Calculated properties

Crystal & Space group & Case & experiment & Method & Remark & Net magnetic moment [μB per atom] \\
\hline
PrBi2O4Br & P4/mmm & on the lattice of PrBi2O4I & - & r2SCAN & - & 0.24 \\
Heusler Co$_{2}$FeGe & Fm$\bar{3}$m, cubic & - & saturation moment per atom 1.498 μB (polycrystal, saturation magnetization) & r2SCAN & - & 1.50 \\
bcc Fe & Im-3m & - & saturation moment per atom 2.216 μB (extrapolated to 0 K) & PBE & - & 2.22 \\
Mn3AgN & P-4m2 & -2% biaxial strain in the (001) plane & - & PBEsol & - & 0.00 \\
CrLi$_{4}$F$_{7}$ & F$\bar{4}$3m, cubic & - & - & PBE+U & - & 0.25 \\
Zn$_{2}$Ni$_{7}$CoLa$_{2}$ & P$\bar{6}$m2, hexagonal & (0001) in-plane biaxial strain of +3% & - & r2SCAN & - & 0.22 \\
Fe2GaO4 & Imma & +1% biaxial strain in the (100) plane & unstrained Fe2GaO4 (spinel, Fd-3m): saturation moment per atom 0.667 μB (slowly cooled) & PBEsol & - & 0.08 \\
NiWO4 & P2/c & +3% uniaxial strain along [100] & - & LDA+U & not the ground state & 0.33 \\
Bi$_{2}$MnSe$_{4}$ & C2/m, monoclinic & (001) in-plane biaxial strain of -0.5% & - & PBE & - & 0.71 \\
NiCoRuTa & F$\bar{4}$3m, cubic & - & - & r2SCAN & - & 0.55 \\
MnTe & P6$_{3}$/mmc, hexagonal & (11$\bar{2}$0) in-plane biaxial strain of +1% & - & PBE+rVV10L & - & 0.00 \\
brunogeierite (GeFe$_{2}$O$_{4}$) & - & at a pressure of 6 GPa & - & HSE06 & - & 1.14 \\
L10 FePt & P4/mmm, tetragonal & (110) in-plane biaxial strain of -3% & unstrained FePt (P4/mmm): net moment 1.7 μB/atom & PBEsol & not the ground state & 0.00 \\
Pt$_{3}$V$_{2}$SSe$_{9}$ & P3m1, trigonal & applied [0001]–[1$\bar{1}$00] shear of +2.25% & - & LDA & - & 0.17 \\
Rb3Mn2NiF9 & P63/mmc & - & - & PBE+U & - & 0.00 \\
Mn$_{3}$Ag$_{2}$Na$_{4}$O$_{6}$ & C2/c, monoclinic & - & - & r2SCAN & - & 0.00 \\
ZrMnSi2 & Pmn21 & - & - & LDA & - & 0.23 \\
L12 FeNi$_{3}$ & - & at a pressure of 5 GPa & FeNi3 (Pm-3m) at ambient pressure: saturation moment per atom 1.183 μB (magnetic induction) & PBEsol & - & 1.16 \\
MnPtLi$_{2}$F$_{7}$ & Imma, orthorhombic & - & - & PBE+U & - & 0.43 \\
Pb2FeNbO6 & Pmm2 & spins alternating (001) planes & - & PBEsol+U & - & 0.00 \\
ZnPr$_{2}$O$_{4}$ & I4/mmm, tetragonal & - & - & PBEsol & - & 0.57 \\
MnCd$_{3}$Se$_{4}$ & Pmm2, orthorhombic & - & - & HSE06 & - & 0.00 \\
Fe$_{2}$PbO$_{4}$ & Cc, monoclinic & applied [010]–[001] shear of +1.5% & - & PBE & - & 0.00 \\
Al$_{8}$Fe$_{4}$Gd & I4/mmm, tetragonal & (001) in-plane biaxial strain of -2.4% & - & r2SCAN & - & 1.04 \\